DFT results

Q: What does GGA-PBE give for WMoS$_4$ (P$\bar{6}$m2)?
A: The calculated direct band gap is 1.528 eV.
Experimentally, WMoS4 (alloy, P63/mmc) has a smallest direct gap of 1.92 eV (80 K, reflectance).

Q: What does HSE06@PBE give for HZO (P$\bar{4}$m2) (+3.38% shear, axes [110] and [001])?
A: The calculated direct band gap is 6.365 eV.

Task: estimate the HSE result for Na$_2$AgBi$_3$S$_6$ (C2/m) ((001)-plane biaxial strain: -1%) (remark: doubtful: the step to a band edge, which was taken from another method's bands, may not hold here).
Answer: calculated direct band gap 2.057 eV

Task: estimate the r²SCAN result for SrCaTi$_2$O$_6$ (P4/mmm).
Answer: calculated direct band gap 2.506 eV

Task: estimate the HSE06@PBE result for HfSnO4 (P21/c) (+2% uniaxial strain along [001]).
Answer: calculated direct band gap 4.302 eV

Q: What does rSCAN give for hexagonal YAlO3 (P63/mmc)?
A: The calculated direct band gap is 4.588 eV.

Task: estimate the PBEsol0 result for GaInO$_3$ (R$\bar{3}$) (at the lattice parameters of ScInO$_3$).
Answer: calculated direct band gap 3.386 eV
In experiments on unstrained GaInO3 (β-Ga2O3 type, C2/m), the band gap is 3.3 eV (approximate).

Q: What does PBE+D3 give for Sb$_3$AsSe$_3$ (R3m)?
A: The calculated direct band gap is 1.056 eV.

Q: What does GGA-PBEsol give for Mg$_2$Ti$_3$O$_8$ (P6$_3$mc) (+1.5% strain along [0001], no Poisson relaxation)?
A: The calculated direct band gap is 2.827 eV.

Q: What does GW (G₀W₀@PBE) give for KNaGeF6 (F-43m) (-1.5% biaxial strain in the (001) plane)?
A: The calculated direct band gap is 10.44 eV.

Task: estimate the RPBE result for Na2O (Pn-3m) (at 2 GPa).
Answer: calculated direct band gap 0.788 eV

Task: estimate the GGA-PBEsol result for GeSi2O6 (C222).
Answer: calculated direct band gap 4.299 eV

Q: What does mBJ give for Ga$_2$Al$_5$As$_7$ (C2) (48% unlike-species pairs, C2 ordering)?
A: The calculated direct band gap is 2.407 eV.

Q: What does r²SCAN0 give for Mg$_2$HfGeO$_6$ (R3)?
A: The calculated direct band gap is 7.295 eV.

Q: What does HSE give for RbTaO3 (R3m)?
A: The calculated direct band gap is 4.524 eV.

Task: estimate the HSE06@PBE result for Cd$_2$GaIn$_3$O$_8$ (R$\bar{3}$m).
Answer: calculated direct band gap 2.488 eV

Q: What does HSE06@PBE give for Hf$_4$ZrSe$_{10}$ (P$\bar{3}$m1)?
A: The calculated direct band gap is 2.033 eV.

Task: estimate the PBE+D3(BJ) result for SrH4O3 (Pmc21) (+1.6% biaxial strain in the (100) plane, other dimensions held).
Answer: calculated direct band gap 4.419 eV

Task: estimate the GGA-PBE result for SbP$_4$TaO$_{10}$ (Pc) ((010)-plane biaxial strain: -1%).
Answer: calculated direct band gap 1.580 eV

Q: What does HSE06@PBE give for BiSbSTe$_2$ (R3m)?
A: The calculated direct band gap is 0.186 eV.

Q: What does HSE03 give for Pb$_2$SnTiO$_6$ (P2$_1$/c) ((001)-plane biaxial strain: +3%)?
A: The calculated direct band gap is 2.519 eV.

Task: estimate the DFT-LDA result for ZrSiC$_2$ (Cm) (-3% strain along [001], no Poisson relaxation) (remark: doubtful: the gap is so narrow that the bands may be crossed or inverted).
Answer: calculated direct band gap 0.108 eV

Q: What does PBE+D3(BJ) give for Cd$_2$SeTe (P3m1) ((0001)-plane biaxial strain: +1.6%)?
A: The calculated direct band gap is 0.231 eV.

Task: estimate the GGA-PBEsol result for Sn$_2$HfS$_6$ (P$\bar{3}$m1) (-3% equibiaxial strain in (0001), other strain components zero).
Answer: calculated direct band gap 1.400 eV

Task: estimate the GGA-PBE result for Mg$_2$InVO$_6$ (Cc) ((001)-plane biaxial strain: +1%).
Answer: calculated direct band gap 2.090 eV

Q: What does DFT-LDA give for ScGaO$_3$ (P6$_3$/mmc)?
A: The calculated direct band gap is 3.215 eV.

Q: What does PBE+D3(BJ) give for InGaAlN3 (P3m1) (+1.2% uniaxial strain along [11-20])?
A: The calculated direct band gap is 0.773 eV.

Task: estimate the GGA-PBEsol result for MgZn$_3$O$_4$ (Pm) (+0.75% shear, axes [001] and [100]).
Answer: calculated direct band gap 1.220 eV
When Mg0.25Zn0.75O (alloy, wurtzite, P63mc) is measured, the band gap is 3.8 eV (film, 300 K, optical absorption).

Task: estimate the LDA (VWN) result for MoSSe (P6$_3$mc).
Answer: calculated direct band gap 1.592 eV

Task: estimate the r²SCAN result for zirconium germanate (Cmmm) (at the lattice parameters of TiGeO$_4$).
Answer: calculated direct band gap 2.299 eV

Task: estimate the GGA-PBE result for Cu2GaAlO4 (C2/m).
Answer: calculated direct band gap 1.397 eV

Q: What does r²SCAN give for B2 cesium auride (at 4 gigapascals)?
A: The calculated direct band gap is 1.307 eV.